[DFT (PBE)] TaVCSi (R3m), biaxially strained by +1.2% in the (0001) plane: density of states within about 0.2 eV of the Fermi energy = 0.876 states/eV per atom, avg. Fermi velocity v_F = 3.549 10⁵ m/s, elastic strain energy = 2.359 meV atom⁻¹, direction-averaged in-plane stress σ_ip (positive for tension) = 2.686 GPa
[SevenNet-0 (machine-learned potential)] BiTi2ScO6 (R3) (remark: doubtful: it relaxed to a cell whose proportions differ from the given one's by over 8%): wavenumber of the lowest-lying optical phonon at the Brillouin zone centre (negative if imaginary) = 79.46 cm^-1
[r2SCAN meta-GGA] SnTiSe4 (I-4): m_h* (harmonic average over directions) = 0.680 m_e
[DFT (PBEsol)] FeSe, nanosheet, in-plane ε_xx = ε_yy = -2% (remark: doubtful): wavenumber of the lowest-lying optical phonon at the Brillouin zone centre (negative if imaginary) = 147.9 cm^-1
[DFT (PBE)] WZnO4 (P2/c), biaxially strained by +1% in the (100) plane: d_max from W to its first coordination shell = 2.159 Å, out-of-plane strain normal to (100) = -0.906 %
[MACE-MPA-0 (machine-learned potential)] SnPdY (F-43m): wavenumber of the lowest-lying optical phonon at the Brillouin zone centre (negative if imaginary) = 98.05 cm^-1
[MACE-MPA-0 (machine-learned potential)] Ni2Cu3Al3 (P-6m2): VRH shear modulus G = 53.62 GPa, modulus of elasticity (Hill average) = 141.3 GPa, elastic stiffness c11 = 211.1 GPa, elastic stiffness c12 = 117.0 GPa, elastic stiffness c13 = 60.01 GPa, elastic stiffness c33 = 269.4 GPa
[PBE+U] V4MnRb2O13 (I4mm): magnetization M = 0.15 Bohr magnetons per atom
[PET-OMat-S (machine-learned potential)] MoWN2 (P3m1), biaxially strained by +2% in the (0001) plane: V/N = 10.5 Å³ per atom
[PBE+D3(BJ)] VMo2WS8 (Pmm2), biaxially strained by +1.5% in the (001) plane: d_max from V to its first coordination shell = 2.351 Å, out-of-plane strain normal to (001) = -0.416 %
[DFT (PBE)] SbIn2Bi3 (P-6m2), biaxially strained by +1.5% in the (10-10) plane: cell length c = 12.23 Å, mass density = 8.305 g/cm^3, mean nearest-neighbor separation = 3.173 Å, minimum first-shell distance around Sb = 3.191 Å, d_max from Sb to its first coordination shell = 3.219 Å, out-of-plane strain normal to (10-10) = -2.313 %
[DFT (PBEsol)] AlCoTi4N2 (P-6m2), +1.5% uniaxial strain parallel to [0001]: theoretical E_gap = 0.00 eV
[HSE06 hybrid DFT] SbGaSe2Te, nanosheet (remark: doubtful: this k-mesh is coarse for a metal): workfunction = 5.64 eV
[SCAN] Ag2AlBZrO6 (R3m): m_h* (harmonic average over directions) = 3.181 m_e
[WC] Pb2ZrNbO6 (P4/mmm): V/N = 13.8 Å³ per atom
[DFT (PBEsol)] TiWSi2 (Imm2), -1% uniaxial strain parallel to [001]: density of states within about 0.2 eV of the Fermi energy = 0.360 states/eV per atom, avg. Fermi velocity v_F = 5.335 10⁵ m/s, elastic strain energy = 0.924 meV atom⁻¹, axial stress under uniaxial loading (tensile positive) = -1.802 GPa
[DFT-LDA] Bi2MnTe4 (R-3m), biaxially strained by -3% in the (0001) plane: maximum spin magnetic moment on a single atom = 4.563 μB; vs experiment: unstrained Bi2MnTe4 (R-3m): ordered moment 4.04 μB (for Mn, 10 K, neutron powder diffraction)
[AM05] ZrTiPb2O6 (P4/mmm) (remark: doubtful: it includes the strain energy of another functional's geometry): E_f = -2.41 eV atom⁻¹
[DFT (PBEsol)] ScLuO3 (R3m), +3% uniaxial strain parallel to [0001]: cell length a = 3.449 Å, cell length c = 18.89 Å, mass density = 6.855 g/cm^3, mean nearest-neighbor separation = 2.085 Å, minimum first-shell distance around O = 1.997 Å, d_max from O to its first coordination shell = 2.293 Å
[DFT (PBE)] cubic TaBiBa2O6 (Fm-3m), under uniaxial strain of +1.5% in the [001] direction, other dimensions fixed: wavenumber of the lowest-lying optical phonon at the Brillouin zone centre (negative if imaginary) = -135.2 cm^-1
[MACE-MPA-0 (machine-learned potential)] AgMgBO3 (P63/mmc): E_f = -2.03 eV atom⁻¹
[DFT (PBEsol)] NbSSe, nanosheet (remark: without LO-TO splitting): top zone-centre optical mode = 373 cm^-1
[PBE0@PBE] cubic K2SnBr6 (Fm-3m): theoretical minimum direct energy gap = 2.893 eV
[PBE+D3] SrBaF2I2 (R-3m): theoretical minimum direct energy gap = 2.689 eV